## CuBi (Pmma, #51), (001)-plane biaxial strain: -1%
r²SCAN+D3(BJ) results
volume: 21.1 Å³ per atom

## Hf2Ni2AlAs (I-42d, #122)
MACE-MPA-0 (machine-learned potential) results
volume: 16.9 Å³ per atom

## In4Al2Sb3As3 (P3m1, #156)
DFT-r2SCAN results
volume: 29.8 Å³ per atom

## TaWMoN3 (R3, #146), uniaxially strained by -0.75% along [0001]
DFT-PBEsol results
volume: 10.1 Å³ per atom

## Ba2SnTe3 (C2/c, #15), pressurized to 3 GPa
PET-MAD-S 1.6 (machine-learned potential) results
volume: 37.2 Å³ per atom

## ordered AlTe0.5S0.5 (P4/mmm, #123)
DFT-PBEsol results
volume: 21.0 Å³ per atom

## Hf2TiNi4Ge4 (Immm), +1.6% uniaxial strain along [010]
SG4 results
volume: 14.3 Å³ per atom

## HfPd8 (I4/mmm, #139)
PET-OMat-S (machine-learned potential) results
volume: 15.7 Å³ per atom

## YbNi2As2 (I4/mmm, #139), (100)-plane biaxial strain: +1%
MS-B86bl results
volume: 16.1 Å³ per atom

## HfTa2SnSe8 (P2/m, #10)
rev-vdW-DF2 results
volume: 24.5 Å³ per atom

## CsNa5As2 (Immm)
DFT (LDA) results
volume: 30.5 Å³ per atom

## Ba2Ge2AsP3 (C2, #5), uniaxially strained by +0.8% along [001]
DFT-HSE06 results
volume: 26.5 Å³ per atom

## Ga3Se2S (P3m1, #156), (0001)-plane biaxial strain: -1.5%
r²SCAN+D3(BJ) results
volume: 22.9 Å³ per atom

## MgTi2Pt9 (P4/mmm, #123)
SevenNet-l3i5 (machine-learned potential) results
volume: 15.5 Å³ per atom

## wurtzite-stannite Cu2CdGeS4 (Pmn21), -1.6% uniaxial strain along [001]
DFT-r2SCAN results
volume: 19.7 Å³ per atom
measured: unstrained Cu2CdGeS4 (Pmn21): volume 19.85 Å³/atom (diffraction)

## Cu2HgSiSe4 (I-42m)
WC results
volume: 22.3 Å³ per atom

## GeSiCSn (I212121), +1% uniaxial strain along [010]
DFT-HSE06 results
volume: 17.9 Å³ per atom

## rutile VO2, uniaxially strained by -2.4% along [110]
DFT-r2SCAN results
volume: 9.6 Å³ per atom
measured: unstrained VO2 (P42/mnm): volume 9.77 Å³/atom (diffraction)

## Fe6GaTl (P4/mmm, #123), (001)-plane biaxial strain: +1.5%
CHGNet 0.3.0 (machine-learned potential) results
remark: doubtful: it relaxed to a cell whose proportions differ from the given one's by over 8%
volume: 13.5 Å³ per atom

## 1T-SiTe2 (P-3m1, #164), uniaxially strained by +2.4% along [1-100]
rVV10 results
volume: 28.8 Å³ per atom

## fluorite-type AuIn2
DFT-HSE06 results
volume: 23.8 Å³ per atom
measured: volume 22.91 Å³/atom (diffraction)

## ordered Ag2Ga2.5Al0.5 (P4/mmm, #123)
DFT-PBEsol results
volume: 16.6 Å³ per atom

## AgCl (R3m)
DFT-PBEsol results
volume: 25.4 Å³ per atom
measured: AgCl (Fm-3m): volume 21.33 Å³/atom (diffraction)

## Re4Mn9Co (P63/mmc, #194)
DFT-PBE results
volume: 14.4 Å³ per atom